crystal, space group, case, functional, remark, result, observed
KYIn2Cl6, R3, -, DFT-PBEsol, -, atomic volume 32 Å³/atom, -
Mg4Cd2S5Se, R3m, -, DFT (LDA), -, effective mass of electrons 0.19 m₀, -
MgGeN2, I-42d, -, r2SCAN+D3(BJ)-ATM, -, heat of formation -0.7 eV/atom, -
WNb4, R-3m, -, DFT (LDA), -, density of states within about 0.2 eV of the Fermi energy 1.085 states/eV per atom, -
SnNi2Sc2, Immm, -, DFT-PBEsol, -, incompressibility 116 GPa, -
InSc2Zn, Pmmm, -, DFT-PBEsol, -, minimum optical phonon frequency ω_min at the Γ point (imaginary modes negative) 114.2 cm-1; phonon-limited basal-plane resistivity at 300 K 25.23 μΩ·cm; phonon contribution to the c-axis resistivity at 300 K 31.69 μΩ·cm; electron-phonon coupling constant λ 0.173; electron mean free path at 300 K 7.458 nm, -
ordered BeZnTe1.5Se0.5, C2, -, SCAN, doubtful: it includes the strain energy of another functional's geometry, heat of formation -0.5 eV/atom, -
Ga4YN5, I4/m, -, DFT-r2SCAN, -, minimum optical phonon frequency ω_min at the Γ point (imaginary modes negative) -266.8 cm-1; direction-averaged optical dielectric constant 8.146; directionally averaged long-wavelength refractive index 2.854; optical birefringence (extraordinary minus ordinary) -0.023, -
ScHf3Nb2, P-62m, on the lattice of ScHf3Zr2, rMS-RPBEl, -, density of states within about 0.2 eV of the Fermi energy 1.314 states/eV per atom, -
SrCO3, R3m, -, DFT-HSE06, -, computed Eg 6.3 eV, -
Ag4PtPd4, I4/mmm, uniaxial strain ∥ [001]: +2%, PET-OMat-S (machine-learned potential), -, atomic volume 16 Å³/atom, -
MoVN, P31m, -, PBEsol+DMFT, -, computed Eg 0.0 eV, -
Pt3Se6S2, P1, -, DFT-HSE06, doubtful: the cell and its end members may not have kept one structure, ΔE_mix vs. R-3 Pt3Se8 and R-3 Pt3S8 3.576 meV per atom, -
GaCuNi2, P4/mmm, +4.5% shear deformation between [110] and [001], OFR2, -, density of states within about 0.2 eV of the Fermi energy 0.333 states/eV per atom; E_strained − E_unstrained 9.010 meV per atom; shear stress 5.647 GPa, -
Ga6HfY, P4/mmm, -, DFT-r2SCAN, -, heat of formation -0.5 eV/atom, -
CuZrHf, I4mm, -, PET-MAD-S 1.6 (machine-learned potential), -, "stiffness matrix element C44 68.74 GPa; ν (Hill average) 0.304; speed of sound (longitudinal, polycrystalline) 4.135 km/s; polycrystalline transverse sound velocity 2.195 km/s; θD from elastic constants 274.2 K", -
In2CdSr3, P4/mmm, -, PET-OMat-S (machine-learned potential), without LO-TO splitting, highest-frequency Γ mode without LO–TO splitting 105 cm-1, -
CsOsF6, R-3m, -, SevenNet-l3i5 (machine-learned potential), without LO-TO splitting, highest-frequency Γ mode without LO–TO splitting 636 cm-1, -
CrB-type YSi, -, uniaxial strain ∥ [100]: -1.6%, DFT-PBEsol, -, minimum optical phonon frequency ω_min at the Γ point (imaginary modes negative) 154.6 cm-1, -
ordered Au2AgZn0.5Cd0.5, I4/mmm, -, r2SCAN+rVV10, -, density of states within about 0.4 eV of the Fermi energy 0.273 states/eV per atom, -
CuKCs2F6 double perovskite, -, (111) in-plane biaxial strain of -2.4%, DFT-HSE06, -, computed Eg 4.2 eV, -
Zr3SnSeTe7, Pm, -, SOGGA, doubtful: it includes the strain energy of another functional's geometry, heat of formation -0.7 eV/atom, -
SnHf4PN2, P-6m2, -, DFT-PBEsol, without LO-TO splitting, highest-frequency Γ mode without LO–TO splitting 516 cm-1, -
Tl3La3S3TeSe2, Cm, -, DFT-r2SCAN, -, average nearest-neighbor distance around La (CN = 6) 3.003 Å, -
ordered Ba0.75Ca0.25HN, I4mm, -, PBEsol+D3, -, computed Eg 1.4 eV, -
orthorhombic GaLaO3, Pnma, -, DFT-r2SCAN, -, atomic volume 12 Å³/atom, volume 11.78 Å³/atom (diffraction)
Ir3WTi4, I4/mmm, -, DFT-r2SCAN, -, mass density 13.19 g cm⁻³; average distance from each atom to its closest neighbor 2.680 Å; cell parameter a 4.412 Å; lattice parameter c 12.31 Å; average of the 8 shortest interatomic distances from the W site 2.684 Å, -
MoRbF6, R-3, -, DFT-PBEsol, -, atomic volume 17 Å³/atom, -
Y2CaP, R-3m, -, TPSS, -, heat of formation -0.8 eV/atom, -
CuLi4KO2Se, P4/mmm, -, evGW0@r2SCAN, -, computed Eg 4.1 eV, -
In3CuP2Se2, P-4m2, -, PET-OMAD-S (machine-learned potential), -, minimum optical phonon frequency ω_min at the Γ point (imaginary modes negative) 48.69 cm-1; isotropic average of the lattice thermal conductivity tensor at 300 K 10.87 W/(m K); κ_lat ⊥ c at 300 K 11.77 W/(m K); phonon thermal conductivity along the c-axis at 300 K 9.050 W/(m K); average lattice thermal conductivity of the isotopically pure crystal at 300 K 10.94 W/(m K), -
Rh3P3I5F, P31m, -, r2SCAN+D3(BJ), -, minimum optical phonon frequency ω_min at the Γ point (imaginary modes negative) 43.73 cm-1, -